Within r2SCAN+D3(BJ), InGaAl2N4 (Cm) (remark: doubtful: it includes the strain energy of another functional's geometry) is found to have a formation energy of -1.0 eV/atom.

Within r²SCAN, NiVF6 (R-3) (remark: not the ground state; doubtful: the run may have ended in a false, metastable or unconverged electronic or spin state; without LO-TO splitting) is found to have a highest zone-center phonon frequency of 634 cm-1.

Within DFT-LDA, double perovskite barium magnesium tungstate is found to have a computed band gap of 2.8 eV.

Within GGA-PBEsol, V4NbB4 (I4/m) is found to have a volume of 11 Å³/atom.

delafossite PdCoO2 (R-3m) (uniaxial [1-100] strain of +1.5%, laterally clamped) was studied in DFT-LDA, where its density of states within about 0.2 eV of the Fermi level equals 0.177 states/eV per atom and its mean Fermi velocity equals 4.904 10⁵ m/s.

Within HSE12s, Co3Ag2Ru3 (P3m1) (remark: not the ground state; doubtful) is found to have a volume of 15 Å³/atom.

Within r2SCAN+rVV10, trigonal GST-147 (remark: without LO-TO splitting) is found to have a highest zone-center phonon frequency of 175 cm-1.

Ga3Al3P4As2 (Pmm2) was studied in PET-MAD-S 1.6 (machine-learned potential), where its lowest optical phonon at the zone centre (negative if imaginary) equals 68.29 cm⁻¹, its mean lattice thermal conductivity at 300 K equals 25.59 W/(m K) and its mean lattice thermal conductivity at 300 K with a single isotope of each element equals 26.00 W/(m K).

Within evGW0@r2SCAN, scheelite-type scandium vanadate is found to have a computed smallest direct gap of 4.573 eV. In the lab, ScVO4 (I41/amd) shows an optical gap of 3.49 eV (77 K, lowest band of the luminescence excitation spectrum).

Within GGA-PBEsol, NiAu2Zn (P4mm) is found to have a lowest optical phonon at the zone centre (negative if imaginary) of 70.81 cm⁻¹.

SnZrI6 (R-3) was studied in evGW0@r2SCAN, where its computed band gap equals 2.2 eV.

W3Si5Ge (C2) was studied in SevenNet-0 (machine-learned potential), where its volume equals 14 Å³/atom.

Within GW (G0W0@r2SCAN), gallium(III) selenide (I41md) ((001) in-plane biaxial strain of +2.4%, no out-of-plane cell relaxation) is found to have a computed band gap of 3.1 eV. Experimentally, unstrained Ga2Se3 (β, Cc) has a band gap of 1.98 eV (300 K, indirect, optical absorption).

TiSnPtSe6 (Cm) was studied in r2SCAN+D3(BJ), where its formation energy equals -0.7 eV/atom.

Ni3In2Ge (P6/mmm) (-2.4% biaxial strain in the (11-20) plane) was studied in HSE, where its volume equals 16 Å³/atom.

ZrPd2Cd (Fm-3m) was studied in GGA-PBEsol, where its elastic constant C44 equals 66.68 GPa, its Poisson's ratio (Hill average) equals 0.392, its longitudinal speed of sound in a polycrystal equals 4.479 km/s, its transverse speed of sound in a polycrystal equals 1.889 km/s and its elastic Debye temperature equals 246.3 K.